DFT results

[HISS+SOC] YInOSe2 (P4/nmm): computed smallest direct gap = 2.102 eV
[vdW-DF3-opt1] AlISe (C2/m, monoclinic): computed smallest direct gap = 1.715 eV
[LDA] AlLaO₈Ta₂ (Imm2, orthorhombic): computed smallest direct gap = 3.159 eV
[r²SCAN0] HfS₄Ti (P-3m1, trigonal), (0001) in-plane biaxial strain of +3.6%, no out-of-plane cell relaxation: computed smallest direct gap = 2.049 eV
[N12] 2H-Se₂W: computed smallest direct gap = 1.542 eV [measured: smallest direct gap = 1.62 eV (300 K, piezoreflectance)]
[PBEsol+SOC] GaHI (Immm, orthorhombic): computed smallest direct gap = 1.876 eV
[r2SCAN] Ga2AlP3 (C2221): computed smallest direct gap = 1.917 eV
[LDA] BeCd₂MgTe₄ (P-42m, tetragonal), (001) in-plane biaxial strain of +1.6%, no out-of-plane cell relaxation: computed smallest direct gap = 1.195 eV
[HSE06] N₂NbY (P6₃/mmc, hexagonal), (0001) biaxial strain, ε = +4.5%: computed smallest direct gap = 0.884 eV, E(ε) − E(0) = 78.78 meV atom⁻¹, average in-plane stress (tensile positive) = 21.86 GPa
[B3PW91] BaO₃Si (Pm-3m, cubic), lattice fixed to that of SrSiO₃: computed smallest direct gap = 4.784 eV
[evGW0@r²SCAN] SnSi3 (Pmmn), -0.75% biaxial strain in the (010) plane: computed smallest direct gap = 0.969 eV
[r²SCAN50] α-O₃SiSr, (100) biaxial strain, ε = +1.6%: computed smallest direct gap = 9.604 eV
[HSE06] GePdTi (F-43m, cubic), (110) in-plane biaxial strain of +1.5%, no out-of-plane cell relaxation: computed smallest direct gap = 1.900 eV, E(ε) − E(0) = 8.395 meV atom⁻¹, average in-plane stress (tensile positive) = 4.857 GPa
[sX-LDA] AlB₂N₂P (I-4m2, tetragonal), uniaxial [110] strain of +3%: computed smallest direct gap = 1.858 eV
[HSE12] Al₃BInN₅ (R3m, rhombohedral): computed smallest direct gap = 2.812 eV
[PBEsol] cubic CaGeO₃ perovskite: computed smallest direct gap = 1.909 eV